{"formula": "TiIr₂Al", "sg": "Fm3̄m", "xc": "PET-OMAD-S (machine-learned potential)", "volume [Å^3/atom]": 14.1}
{"formula": "half-Heusler TiIrSb", "case": "uniaxial strain ∥ [110]: +2.4%", "xc": "DFT-PBEsol", "volume [Å^3/atom]": 19.1}
{"formula": "HfTaV2Ge2", "sg": "P4mm", "xc": "DFT (LDA)", "volume [Å^3/atom]": 15.1}
{"formula": "Sc2SbS", "sg": "P-6m2", "xc": "optPBE-vdW", "volume [Å^3/atom]": 22.3}
{"formula": "Nb₂Ru", "sg": "P4/mmm", "xc": "GAM", "volume [Å^3/atom]": 16.7}
{"formula": "Au₂GaAlSe₄", "sg": "I4̄2m", "xc": "DFT (LDA)", "volume [Å^3/atom]": 23.5}
{"formula": "Zn2Hg2SeTe3", "sg": "P3m1", "case": "-2.4% biaxial strain in the (10-10) plane", "xc": "SG4", "volume [Å^3/atom]": 29.1}
{"formula": "RbClF₂", "sg": "R3̄m", "xc": "DFT-PBEsol", "volume [Å^3/atom]": 25.9}
{"formula": "MgRuGa", "sg": "I4mm", "xc": "DFT-HSE06", "volume [Å^3/atom]": 15.3}
{"formula": "PtAl₇", "sg": "P1̄", "xc": "DFT-PBEsol", "volume [Å^3/atom]": 15.4}
{"formula": "rhombohedral GaF₃", "experimental value": "volume 11.77 Å³/atom (293 K, diffraction)", "xc": "DFT (LDA)", "volume [Å^3/atom]": 10.8}
{"formula": "BaMoN₂", "sg": "P4/nmm", "xc": "PET-MAD-S 1.6 (machine-learned potential)", "volume [Å^3/atom]": 16.6}